compound & symmetry & system & functional & remark & result & experiment \\
\hline
orthorhombic Ti2MnCo3 & Pmma, #51 & - & DFT-PBE & - & formation energy from the elements -0.30 eV per atom & - \\
h-magnesia & - & uniaxially strained by +0.75% along [0001] & AM05 & - & E(ε) − E(0) 0.437 meV atom⁻¹; uniaxial tensile stress (negative in compression) 1.582 GPa & - \\
cubic AuIn & Pm-3m, #221 & - & DFT-PBEsol & doubtful & mean Fermi speed 10.03 10⁵ m/s & - \\
tetragonal Na4Cl3Br & I4/mmm, #139 & ε_biax = +1.5% in the (100) plane & HSE06@PBE & - & calculated Eg (direct) 5.823 eV & - \\
monoclinic Si4GeSn3 & P2, #3 & uniaxially strained by +3% along [010] & DFT-r2SCAN & - & longest Ge bond length in the first coordination shell 2.635 angstrom; average transverse strain -0.820 % & - \\
In3GaAs4 & Pmm2 & +2% biaxial strain in the (001) plane, other dimensions held & DFT-PBEsol & - & E(ε) − E(0) 7.620 meV atom⁻¹; average in-plane stress (σxx + σyy)/2 (tensile > 0) 2.369 GPa & - \\
tetragonal Nb2SiC & P4/mmm, #123 & - & DFT-PBEsol & - & electronic DOS in a window of about ±0.2 eV centered on the Fermi energy 0.526 states/eV per atom; mean Fermi speed 5.659 10⁵ m/s & - \\
SnGeSTe & R3m & +2.25% shear strain between [1-100] and [0001] & HSE06@PBE & - & calculated band-gap energy 0.49 eV & - \\
cubic Ba2TiRuO6 & Fm-3m, #225 & +1.5% shear deformation between [110] and [001] & DFT-PBE & - & electronic DOS in a window of about ±0.2 eV centered on the Fermi energy 0.246 states/eV per atom; spin polarization near the Fermi level -85.71 %; maximum local spin moment 1.348 μB; E(ε) − E(0) 0.906 meV atom⁻¹; shear stress 1.487 GPa & - \\
rhombohedral NaLiTaNbO6 & R3, #146 & ε_biax = -0.75% in the (0001) plane & HSE06@PBE & - & calculated Eg (direct) 5.120 eV & - \\
orthorhombic Mn2RuPtP2 & Pmn21, #31 & - & optB88-vdW & - & electronic DOS in a window of about ±0.4 eV centered on the Fermi energy 0.477 states/eV per atom; spin polarization near the Fermi level -22.00 %; maximum local spin moment 2.991 μB & - \\
HfSn2 & P6222 & -1.2% biaxial strain in the (0001) plane & DFT-PBE & - & volume 22.7 Å³ per atom & - \\
rhombohedral copper indium oxide (CuInO2) & R3m, #160 & uniaxially strained by +1.5% along [11-20] & DFT-PBE & - & lattice parameter a 3.444 angstrom; unit cell dimension c 16.31 angstrom; ρ_calc 6.157 g/cm³; mean NN distance 2.042 angstrom; smallest first-neighbour distance of indium 2.122 angstrom; longest In bond length in the first coordination shell 2.141 angstrom & - \\
rhombohedral Si7C3Ge4 & R3m, #160 & ε_biax = -2% in the (0001) plane & GFN1-xTB (tight binding) & - & electronic DOS in a window of about ±0.4 eV centered on the Fermi energy 0.134 states/eV per atom & - \\
tetragonal HfCrFe2 & P4/mmm, #123 & -3.6% [001] uniaxial strain, lateral dimensions fixed & DFT-PBEsol & - & electronic DOS in a window of about ±0.2 eV centered on the Fermi energy 1.147 states/eV per atom; mean Fermi speed 1.992 10⁵ m/s; E(ε) − E(0) 18.77 meV atom⁻¹; uniaxial tensile stress (negative in compression) -13.34 GPa & - \\
WMoS2Se2 & Pm & -3% biaxial strain in the (001) plane & GFN1-xTB (tight binding) & doubtful: it relaxed to a cell whose proportions differ from the given one's by over 8% & calculated band-gap energy 1.28 eV & WMoS2Se2 (alloy, P63/mmc): optical gap = 1.74 eV (nanostructure, UV-Vis absorbance) \\
hexagonal TaTiN2 & P-6m2, #187 & - & DFT (LDA) & - & total magnetic moment per atom 0.00 μB/atom & - \\
Cu2Co2N & P4/mmm & - & DFT-PBEsol & - & total magnetic moment per atom 0.55 μB/atom & - \\
cubic perovskite strontium titanium oxide & - & ε_biax = +1% in the (001) plane & DFT-PBE & - & one-third of the trace of the high-frequency dielectric tensor 6.258 & unstrained SrTiO3 (cubic perovskite, Pm-3m): electronic permittivity = 5.1 (single crystal, ellipsometry) \\
KCu4Se3 & P4/mmm & - & r²SCAN+rVV10 & doubtful: it includes the strain energy of another functional's geometry & formation energy from the elements -0.45 eV per atom & - \\
ZrS2 & - & sheet, +0.75% uniaxial strain along a shortest lattice vector & DFT (LDA) & - & ionization potential 6.49 eV & - \\
CsAuO2 & P63/mmc & - & MACE-MPA-0 (machine-learned potential) & - & wavenumber of the lowest-lying optical phonon at the Brillouin zone centre (negative if imaginary) -158.9 1/cm & - \\
α-cristobalite SiO2 & P41212 & -1% uniaxial strain along [110] & DFT-PBEsol & - & lattice parameter a 5.021 angstrom; unit cell dimension c 7.025 angstrom; ρ_calc 2.254 g/cm³; mean NN distance 1.620 angstrom; smallest first-neighbour distance of silicon 1.620 angstrom; longest Si bond length in the first coordination shell 1.620 angstrom & unstrained SiO2 (cristobalite, P41212): density = 2.26 g/cm³ (X-ray density, phase in fly ash sintered at 1200 C, X-ray diffraction); unstrained SiO2 (low-cristobalite, P41212): a = 4.97, c = 6.94 Å \\
cadmium dolomite (MgCdC2O6) & - & +5.4% shear deformation between [1-100] and [0001] & WC & doubtful & harmonic average of the effective mass of holes over crystal directions 2.646 m0 & - \\
HfZrRe2Si2 & Amm2 & - & DFT-r2SCAN & - & calculated band-gap energy 0.00 eV & - \\
rhombohedral tantalum(IV) sulfide (TaS2) & R-3m, #166 & - & rev-vdW-DF2 & - & volume 19.6 Å³ per atom & TaS2 (Fmm2): volume = 35.06 Å³/atom (diffraction) \\
monoclinic WMo3O12 & Pm, #6 & ε_biax = -1.2% in the (001) plane & r²SCAN+rVV10 & - & E(ε) − E(0) 3.101 meV atom⁻¹; average in-plane stress (σxx + σyy)/2 (tensile > 0) -3.419 GPa & - \\
trigonal In3GaAl2N6 & P3m1, #156 & - & PET-OMat-S (machine-learned potential) & - & elastic modulus C44 60.62 GPa; polycrystalline Poisson's ratio ν (Hill average) 0.286; Vickers hardness predicted by an empirical model 10.87 GPa; speed of sound (longitudinal, polycrystalline) 6.510 km s⁻¹; transverse elastic wave velocity in the polycrystal 3.563 km s⁻¹; Debye temperature from elastic constants 497.0 K & - \\
trigonal InAlN2 & P3m1, #156 & - & DFT-PBEsol & - & formation energy from the elements -0.66 eV per atom & - \\
trigonal GeSnS3Se & P3m1, #156 & - & PET-OMAD-S+D3(BJ) (machine-learned potential) & - & formation energy from the elements -0.41 eV per atom & - \\
tetragonal PdAuAg6 & P4/mmm, #123 & - & EAM (force field) & - & volume 16.6 Å³ per atom & - \\
In3Ga5N8 & Pm & +0.5% biaxial strain in the (001) plane & DFT-PBEsol & - & longest In bond length in the first coordination shell 2.174 angstrom; strain along the (001) plane normal -0.372 % & - \\